Calculated properties

| Compound | Space group | Case | Theory | Result | measured |
|---|---|---|---|---|---|
| YNi2Si2 | I4/mmm | - | PBEsol | cell parameter a 3.925 angstrom; c-axis length 9.449 angstrom | a = 3.959, c = 9.55 Å (diffraction) |
| yttrium scandium indium nitride Y2ScInN4 | P4mm | - | PBEsol | cell parameter a 3.353 angstrom; c-axis length 9.385 angstrom | - |
| titanium nickel silicide TiNiSi2 | Pmm2 | Zn substitutional on Si (Zn_Si) (site 1 of 2), 1 out of 16 | PBE | cell parameter a 3.798 angstrom; unit cell dimension b 3.826 angstrom; c-axis length 3.555 angstrom; mean distance between the dopant and its 12 nearest neighbours 2.656 angstrom; volume change per atom 0.464 % | - |
| Th-Au compound ThAu2 | P6/mmm | - | r²SCAN | cell parameter a 4.777 angstrom; c-axis length 3.451 angstrom; density ρ 15.24 g/cc; mean nearest-neighbor separation 2.923 angstrom; average distance between Au and its 3 nearest neighbours 2.758 angstrom | a = 4.747, c = 3.421 Å (diffraction) |
| B1 lead selenide | - | I substitutional on Se (I_Se), 12.5% I doping | rev-vdW-DF2 | cell parameter a 6.246 angstrom; mean distance between the dopant and its 6 nearest neighbours 3.260 angstrom; volume change per atom 3.791 % | - |
| lead titanium tin oxide Pb3Ti2SnO9 | P4mm | - | PBEsol | cell parameter a 3.943 angstrom; c-axis length 12.43 angstrom | - |
| C7GeSi8 | Pm | As substitutional on C (As_C) (site 5 of 7), 7.14% As doping | PBEsol | cell parameter a 5.519 angstrom; unit cell dimension b 3.161 angstrom; c-axis length 11.01 angstrom; mean distance between the dopant and its 4 nearest neighbours 2.328 angstrom; volume change per atom 3.720 % | - |
| Au3Cd | Pm-3m | - | PBE | cell parameter a 4.204 angstrom; density ρ 15.72 g/cc; mean nearest-neighbor separation 2.973 angstrom; shortest interatomic distance 2.973 angstrom | - |